Compound, Space group, Functional, Volume [Å^3/atom], experiment
monoclinic Ti2W2CoPt3Si8, C2/m, PET-OMat-S (machine-learned potential), 14.6, -
tetragonal AgCl, P4_2/mnm, PBEsol, 26.6, AgCl (Fm-3m): volume 21.33 Å³/atom (diffraction)
monoclinic NbW4S8Se2, Cm, r2SCAN+rVV10, 18.8, -
monoclinic Y2Pd2Cu3, C2/m, PBEsol, 17.1, -